Simulation summary

AlB7N8 (Pmm2) (at 1 GPa) was studied in PBE+D3(BJ), where its maximum first-shell B–neighbour separation r$_{max}$ equals 1.509 angstrom and its change in cell volume equals -3.068 %.

Cu$_{4}$ClI$_{3}$ (Cm, #8) (at 2 GPa) was studied in vdW-DF, where its harmonic average of the effective mass of holes over crystal directions equals 0.715 m0.

GaBNAs (P$\bar{6}$m2, #187) was studied in DFT (PBEsol), where its harmonic average of the effective mass of holes over crystal directions equals 0.216 m0.

TlRbYb$_{2}$S$_{2}$Se$_{2}$ (R3m, #160) (-3.6% biaxial strain in the (0001) plane, other dimensions held) was studied in DFT (PBEsol), where its average nearest-neighbor distance ⟨d$_{NN}$⟩ equals 2.806 angstrom, its shortest Tl–neighbor distance in the first coordination shell equals 3.008 angstrom and its maximum first-shell Tl–neighbour separation r$_{max}$ equals 3.048 angstrom.

Within DFT (PBEsol), TlMgLi$_{2}$ (Fm$\bar{3}$m, #225) is found to have a lowest ω$_{opt}$(Γ) (< 0 if imaginary) of 133.8 cm⁻¹.

A two-dimensional (2D) nanosheet of MoWO$_{6}$ (+1% uniaxial strain along a shortest lattice vector) was studied in DFT (PBE) (remark: doubtful), where its valence band maximum below the vacuum level equals 8.1 eV.

Within r2SCAN meta-GGA, AlGaB4N6 (Pm) is found to have a cell volume per atom of 8 A^3/atom.

When unstrained LaHg2 (P6/mmm) is measured, the volume is 25.83 Å³/atom (diffraction). Within DFT (PBE), LaHg2 (P6/mmm) (-2% biaxial strain in the (0001) plane) is found to have a cell volume per atom of 27 A^3/atom.

SnGeSiN4 (Pm) was studied in DFT (PBEsol) (remark: doubtful), where its ΔH$_{f}$ equals -0.3 eV per atom.

Within DFT (PBEsol), AlGa$_{5}$N$_{3}$Sb$_{3}$ (R3, #146) is found to have a D$_{calc}$ of 5.816 g/cm³, an average nearest-neighbor distance ⟨d$_{NN}$⟩ of 2.136 angstrom, a lattice parameter along the a axis of 6.216 angstrom, a c of 20.04 angstrom and an average nearest-neighbor distance at the 4-coordinate N site of 2.069 angstrom.

GaFe$_{2}$ (Cmmm, #65) was studied in BLYP (remark: doubtful: it includes the strain energy of another functional's geometry), where its ΔH$_{f}$ equals 0.1 eV per atom.

MoHfSe4 (P2/m) was studied in PET-OMAD-S (machine-learned potential) (remark: doubtful: it includes the strain energy of another functional's geometry), where its ΔH$_{f}$ equals -0.8 eV per atom.

Sc6InSnC2 (Fm-3m) (+1% uniaxial strain along [110]) was studied in DFT (PBE), where its N(E) within ~0.2 eV of E$_{F}$ equals 0.360 states/eV per atom, its total energy per atom referenced to zero strain equals 1.022 meV atom⁻¹ and its σ (uniaxial, tension positive) equals 1.875 GPa.

TiZrHfSiO$_{8}$ (P2, #3) (+2% biaxial strain in the (100) plane, other dimensions held) was studied in DFT-LDA (remark: doubtful), where its harmonic average of the effective mass of holes over crystal directions equals 3.285 m0.

Within HSE06+D3(BJ), La2MoN2O2 (P-6m2) (at 10 GPa) is found to have a magnetic moment of 0.2 μ_B/atom.

BiSbSe$_{3}$ (R3m, #160) was studied in PBE+D3, where its incompressibility equals 34 GPa.